First-principles data

Q: What does r2SCAN give for ThNi2 (Fd-3m, No. 227)?
A: The electronic density of states near the Fermi level (within about 0.4 eV) is 0.975 states/eV per atom.

Task: estimate the PBE result for a neutral Sc vacancy (site 2 of 3) in Sc5AlN6 (P2/m) (24-atom cell, from the pure elements) (remark: doubtful: it includes the strain energy of another functional's geometry).
Answer: defect formation energy 9.5 eV

Task: estimate the r²SCAN+D3(BJ) result for BiSbSe3 (R3m, No. 160).
Answer: conduction-band effective mass 0.14 mₑ

Q: What does r²SCAN+rVV10 give for the TaAsP(010) surface (C2/m, No. 12) (10.0 Å film)?
A: The electronic density of states near the Fermi level (within about 0.2 eV) is 0.246 states/eV per atom.

Q: What does RPBE+D3 give for the EuGe2-type barium disilicide(11-20) surface (8.1 Å film) (remark: doubtful: it includes the strain energy of another functional's geometry)?
A: The surface energy is 0.5 J/m^2.

Task: estimate the LDA result for a thin film exposing the (10-10) face of tantalum nitride (about 7 Å thick).
Answer: electronic density of states near the Fermi level (within about 0.2 eV) 0.378 states/eV per atom

Task: estimate the r2SCAN result for the zircon-type lutetium phosphate(110) surface (I41/amd, No. 141) (4.8 Å film).
Answer: VBM depth below vacuum 7.8 eV

Task: estimate the HSE06 result for a sheet of ZrTiS6 (remark: doubtful).
Answer: CBM depth below vacuum 4.8 eV

Task: estimate the LDA result for Ca3GeO (Imma, No. 74).
Answer: V/N 20 Å³ per atom
Experiment gives Ca3GeO (Pm-3m) a volume of 21.14 Å³/atom (diffraction).

Task: estimate the PBEsol result for the AlGaMgO4(11-20) surface (R3m, No. 160) (7.9 Å film).
Answer: surface energy 1.0 J/m^2

Q: What does Vashishta (force field) give for the cubic indium phosphide(110) surface (F-43m, No. 216) (10.4 Å film)?
A: The surface energy is 0.6 J/m^2.
Experiment gives it a surface energy of 0.86 J/m² ((110) face, fracture surface energy).

Task: estimate the optB88-vdW result for an ultrathin sheet of PTaC2.
Answer: electronic density of states near the Fermi level (within about 0.4 eV) 0.298 states/eV per atom

Task: estimate the r2SCAN result for a thin film exposing the (010) face of PtNiGeSi (about 12 Å thick, with Ru for the outermost Pt).
Answer: theoretical VBM–CBM gap 0.0 eV

Task: estimate the PBE0@PBE result for the In2AlSb3(11-20) surface (P3m1, No. 156) (4.5 Å film).
Answer: CBM depth below vacuum 3.1 eV

Task: estimate the PBEsol result for the HgZnO2(11-20) surface (P3m1, No. 156) (6.7 Å film).
Answer: avg. NN distance rNN 1.930 angstrom, separation of the film's two opposite outermost atomic planes 5.331 angstrom and smallest interatomic separation 1.832 angstrom

Task: estimate the PBEsol result for the KTiSe2(11-20) surface (R3m, No. 160) (5.6 Å film).
Answer: electronic density of states near the Fermi level (within about 0.2 eV) 0.444 states/eV per atom, spin polarization ratio near the Fermi energy -8.32 % and highest spin magnetic moment among all atomic sites 0.180 μ_B